DFT results

γ′-Ni3Al in Pm-3m by PBE0 → K_0 186 GPa [lab value: bulk modulus 179 GPa (from single-crystal elastic moduli)]
BiMnO3 in C2/c by HSE06+D3 → calculated lowest direct bandgap 2.04 eV [lab value: band gap 0.9 eV (monoclinic distorted perovskite, powder, soft X-ray emission and absorption)]
cubic praseodymium dihydride by rVV10 → lattice constant a 5.584 Å [lab value: a = 5.517 Å (fcc)]
Nb2C in Pnma by MACE-MPA-0 (a learned potential that was trained on PBE), at its own relaxed structure and not DFT's → heat of formation -0.48 eV per atom [lab value: Nb2C (Mo2C type, hexagonal, P63/mmc): formation enthalpy -190 kJ/mol (298 K)]
β-iron monoboride in Pnma, #62 by MS2 (remark: in its own antiferromagnetic order) → magnetic moment per atom 0.00 μ_B/atom [lab value: saturation moment per atom 0.56 μB (extrapolated to 0 K)]
LiCuVO4 in Imma by PBEsol → heat of formation -1.85 eV per atom
W5Si3-type pentavanadium trisilicide by MS2 → lattice constant a 9.344 Å, unit cell dimension c 4.688 Å [lab value: a = 9.428, c = 4.75 Å (T1, tetragonal)]
monoclinic strontium aluminate in P21, #4 by HSEsol → calculated lowest direct bandgap 6.04 eV [lab value: optical gap 6.5 eV (onset of fundamental absorption in VUV spectra)]
calcite calcium carbonate by r2SCAN+D4 → lattice constant a 4.994 Å, unit cell dimension c 16.882 Å [lab value: a = 4.989, c = 17.044 Å (calcite, powder, 300 K, energy-dispersive XRD)]
Al2W3O12 in Pbcn by HSE06 (remark: without LO-TO splitting) → maximum zone-center phonon frequency (no LO-TO splitting) 1080 cm-1
chalcopyrite cadmium silicon arsenide in I-42d, #122 by r2SCAN+D3 → ε_s 13.6
monoclinic potassium lead chloride in P21/c, #14 by PBE (remark: it relaxed far from the starting structure) → lattice constant a 8.955 Å, cell length b 8.222 Å, unit cell dimension c 12.743 Å, crystallographic angle β 90.37 degrees
hafnium tin carbide MAX phase by revPBE → average volume per atom 17.8 Å³/atom
tetragonal BaMn2Sb2 in I4/mmm, #139 by RPBE → lattice constant a 4.451 Å, unit cell dimension c 14.402 Å [lab value: a = 4.397, c = 14.33 Å (tetragonal ThCr2Si2-type, single crystal, 300 K, single-crystal XRD)]
α-strontium metatantalate by r2SCAN0 → heat of formation -3.33 eV per atom
KB6 in Pm-3m by LDA → lattice constant a 4.161 Å [lab value: a = 4.233 Å (cubic)]
HgTe in F-43m by rev-vdW-DF2 → elastic constant C33 46.0 GPa, elastic constant C44 18.0 GPa, elastic constant C66 18.0 GPa [lab value: C44 22.6 GPa]
cubic Laves phase LuFe2 by BLYP → spin moment of lutetium 0.24 μ_B, spin moment of iron 1.85 μ_B [lab value: ordered moment 1.69 μB (polycrystal, for Fe, 4.2 K, 57Fe spin-echo NMR)]
trigonal Pt2Al3 in P-3m1, #164 by r2SCAN → heat of formation -1.08 eV per atom [lab value: formation enthalpy -475 kJ/mol (quoted from the de Boer and Pretorius compilations)]
schreibersite (triiron phosphide) by LDA → average volume per atom 10.2 Å³/atom
braunite Mn7SiO12 by HSE06 → heat of formation -2.09 eV per atom [lab value: formation enthalpy -4261 kJ/mol (braunite, powder, 298.15 K, phase equilibrium with third-law analysis)]
cubic cadmium selenide in F-43m, #216 by rev-vdW-DF2 → heat of formation -0.57 eV per atom [lab value: CdSe (P63mc): formation enthalpy -32.6 kcal/mol (300 K)]
cubic thallium(I) iodide by HSE06+D3 → lattice constant a 4.139 Å [lab value: a = 4.2 Å (cP2)]
rock-salt lithium bromide in Fm-3m, #225 by rVV10 → lattice constant a 5.485 Å [lab value: a = 5.49 Å (298 K)]